compound	space group	system	method	remark	result	experiment
CdAlSbS	No. 160	-	GGA-PBEsol	-	lowest zone-center optical phonon frequency (negative if imaginary) 45.95 cm⁻¹	-
Ba₄Cd₂BiAs₃	No. 8	-	GGA-PBEsol	-	ΔEf -0.92 eV atom⁻¹	-
FeGa2Te4	P-42m	-	LAK	not the ground state	max. atomic spin moment ms 3.394 μ_B	-
LiMgHgSb	No. 216	lattice parameters set to LiMgHgBi values	HSE	-	calculated smallest direct gap 0.521 eV	-
NaGaSbH	No. 156	-	SevenNet-l3i5+D3(BJ) (machine-learned potential)	-	lowest zone-center optical phonon frequency (negative if imaginary) 90.22 cm⁻¹	-
CsAgSe	P4/nmm	-	SG4	-	calculated smallest direct gap 0.722 eV	-
Au₂CdPbS₂Se₂	No. 42	lattice parameters set to Ag₂CdPbS₂Se₂ values	PET-OMAD-S (machine-learned potential)	without LO-TO splitting	highest Γ-point phonon frequency 289 cm⁻¹	-
TiRh₄Zn₂Mg	No. 123	-	GGA-PBEsol	-	lowest zone-center optical phonon frequency (negative if imaginary) 94.68 cm⁻¹; phonon resistivity ρph perpendicular to c at T = 300 K 9.813 uOhm cm; phonon-limited resistivity along the c axis at 300 K 9.835 uOhm cm; total EPC strength λ 0.192; electron mean free path at 300 K 14.35 nm	-
TiNb₂CoIr₂Al₆	No. 65	-	SevenNet-l3i5 (machine-learned potential)	doubtful: it relaxed to a cell whose proportions differ from the given one's by over 8%	ΔEf -0.54 eV atom⁻¹	-
Hf₅Cu	No. 123	-	MACE-MPA-0 (machine-learned potential)	-	K0 113 GPa	-
PbYAgS₂Se	No. 63	-	CAM-B3LYP	-	calculated energy band gap 4.47 eV	-
YNiLiSi₂	No. 119	-	r²SCAN	-	lowest zone-center optical phonon frequency (negative if imaginary) 147.5 cm⁻¹	-
Ti₃VCN₃	No. 25	-	GGA-PBEsol	-	ρ(300 K) 34.1 uOhm cm	-
ordered Mg₀.₂₅Zn₀.₇₅Te	No. 215	-	HISS	-	calculated energy band gap 2.69 eV	Mg0.25Zn0.75Te (alloy, F-43m): band gap 2.4 eV (UV-vis-NIR transmittance)
InGaAl2P4	Cm	-3% biaxial strain in the (001) plane	MS1	-	E_strained − E_unstrained 20.09 meV/atom; mean in-plane stress σ∥ (positive = tensile) -5.100 GPa	-
MnCr3Al2B4	Cm	-	GGA-PBEsol	-	volumetric mass density 5.608 g cm⁻³; mean nearest-neighbour (NN) spacing 2.000 Å; length of lattice vector a 5.765 Å; b-axis lattice constant 5.796 Å; c-axis length 5.648 Å; interaxial angle β in the conventional cell 104.8 deg	-
Ca₂Mg₄TeS₅	No. 12	-	GGA-PBEsol	-	longitudinal wave velocity of the polycrystalline aggregate 6.185 km s⁻¹; transverse elastic wave velocity in the polycrystal 3.635 km s⁻¹; ΘD (elastic) 439.1 K	-
MnNiPdSe₆	No. 149	-	HSE	not the ground state	DOS within ~0.2 eV of EF 0.229 states/eV per atom; spin polarization ratio near the Fermi energy 65.65 %; max. atomic spin moment ms 3.663 μ_B	-
ordered Sr₀.₅Ca₁.₅Ga	No. 99	-	PET-MAD-S 1.6 (machine-learned potential)	-	second-order elastic constant C44 18.94 GPa; νH 0.211; longitudinal wave velocity of the polycrystalline aggregate 3.973 km s⁻¹; transverse elastic wave velocity in the polycrystal 2.403 km s⁻¹; ΘD (elastic) 249.2 K	-
RuNiRh	I4mm	-	r²SCAN	-	volumetric mass density 11.49 g cm⁻³; mean nearest-neighbour (NN) spacing 2.568 Å; length of lattice vector a 2.653 Å; c-axis length 10.78 Å; average Rh-site bond length (12 nearest neighbors) 2.634 Å	-
Hf2ZrVZn2Ga2	C222	-	PET-OMat-S (machine-learned potential)	-	cell volume per atom 17.3 Å3/atom	-
TlMnF₆	No. 148	lattice parameters set to TlCoF₆ values	PBEsol+U	doubtful: the result may owe much to the strain of another method's geometry	magnetic moment 0.31 μB per atom	-
Sc₃NiCu₂	No. 65	-	CHGNet 0.3.0 (machine-learned potential)	without LO-TO splitting	highest Γ-point phonon frequency 158 cm⁻¹	-
3R-CuAlO₂	-	biaxial ε∥ = +0.5%, (101̄0) plane	PBE0	-	calculated smallest direct gap 4.836 eV	-